Sr3RuFe2S9 (P-3m1, trigonal) / HSE06 (remark: doubtful) / magnetization M: 0.46 μB/atom
CuGeF6 (P-31c, trigonal) / PBEsol+DMFT / largest long-lived d-shell local moment in the paramagnetic state: 0.962 Bohr magnetons / largest instantaneous d-shell magnetic moment: 0.982 Bohr magnetons
Au2SnSb (Fd-3m, cubic) / r²SCAN / total energy with respect to the R-3m-ordered phase: 0.544 meV/atom
Zr2TiCN2 (P3m1, trigonal), sheared by +3.6% between the [0001] and [1-100] axes / HSE06 / calculated band-gap energy: 0.00 eV
KCaNb2O6 (Cmmm, orthorhombic) / GAM / mean atomic volume: 13.0 Å³ per atom
CuNi (Pmma, orthorhombic) / r²SCAN+SOC / calculated band-gap energy: 0.00 eV
Pd2Ni2Al (I4/mmm) / PBEsol / mean atomic volume: 12.7 Å³ per atom
ordered Cu2CdSn0.5Si0.5SSe3 (Cm, monoclinic), [001] axis strained uniaxially by +2% / PBEsol / mean atomic volume: 22.3 Å³ per atom
Cu2ZnPbS4 (P-42m) / r²SCAN / density: 5.308 g cm⁻³ / mean distance to the closest neighbouring atom: 2.340 Å / a-axis length: 5.504 Å / unit-cell parameter c: 5.451 Å / average Pb-site bond length (4 nearest neighbors): 2.575 Å
Pd2Ge (P63/mmc, hexagonal) / PBEsol / near-Fermi-level density of states (DOS, window half-width ≈ 0.2 eV): 0.513 states/eV per atom
Ta2TiWCo8 (P-4m2, tetragonal) / PBEsol / near-Fermi-level density of states (DOS, window half-width ≈ 0.4 eV): 1.461 states/eV per atom / spin polarization ratio near the Fermi energy: -9.08 % / largest atomic spin magnetic moment: 0.305 Bohr magnetons
Lu2O2Cl5 (Cmmm, orthorhombic) / r²SCAN (remark: without LO-TO splitting) / highest Γ-point phonon frequency: 560 1/cm
C4I2F6Te (C2/c, monoclinic) / HSE06+D3(BJ) / E_form: -0.78 eV per atom
MgIr2Ga2 (P4/mbm, tetragonal) / PBEsol / lowest q = 0 optical phonon frequency ν_opt (minus sign if imaginary): 41.23 1/cm
C2Cl4N3P (Cmcm, orthorhombic), at 1 GPa / HSE06+D3 / a-axis length: 6.979 Å / b-axis length: 12.69 Å / unit-cell parameter c: 8.494 Å / density: 2.108 g cm⁻³ / mean distance to the closest neighbouring atom: 1.550 Å / minimum distance from P to its nearest neighbors: 1.607 Å
FeInO4 (P21/c, monoclinic) / r²SCAN / near-Fermi-level density of states (DOS, window half-width ≈ 0.4 eV): 0.134 states/eV per atom / spin polarization ratio near the Fermi energy: -34.67 % / largest atomic spin magnetic moment: 2.490 Bohr magnetons
MgCu2-type ScAl2, keeping the UAl2 lattice / MACE-MPA-0 (machine-learned potential) (remark: without LO-TO splitting) / highest Γ-point phonon frequency: 373 1/cm
carbon bisulfide (CS2) (Cmce, orthorhombic), at 1 GPa / r²SCAN+D3(BJ) / mean atomic volume: 23.0 Å³ per atom
LiLuNiGe (F-43m, cubic) / MACE-MPA-0 (machine-learned potential) / shear modulus (VRH average): 63.68 GPa / Young's modulus E in the Hill approximation: 158.9 GPa / elastic stiffness constant C11: 170.6 GPa / elastic stiffness constant C12: 72.29 GPa / elastic stiffness constant C44: 75.73 GPa / Voigt-Reuss-Hill Poisson ratio ν_VRH: 0.248
GaSF (Amm2, orthorhombic) / TPSS / calculated E_g^dir: 2.945 eV
RuNi3 (Pm-3m, cubic) / LDA / near-Fermi-level density of states (DOS, window half-width ≈ 0.2 eV): 1.670 states/eV per atom / shear modulus (VRH average): 117.3 GPa / Young's modulus E in the Hill approximation: 309.2 GPa / elastic stiffness constant C11: 380.8 GPa / elastic stiffness constant C12: 234.3 GPa / elastic stiffness constant C44: 160.8 GPa
palmierite-type Ba3Nb2O8, at 4.5 GPa / PBEsol / mean atomic volume: 16.0 Å³ per atom; vs measured: Ba3Nb2O8 (R-3m) at ambient pressure: volume = 17.29 Å³/atom (diffraction)
LaCoPb (P4/nmm) / PBEsol+SOC / near-Fermi-level density of states (DOS, window half-width ≈ 0.2 eV): 1.003 states/eV per atom / largest atomic spin magnetic moment: 0.882 Bohr magnetons / maximum absolute m_orb over all atomic sites: 0.090 Bohr magnetons
Ca4ZnTe4S (Immm, orthorhombic) / GW (G₀W₀@r²SCAN) / calculated band-gap energy: 1.87 eV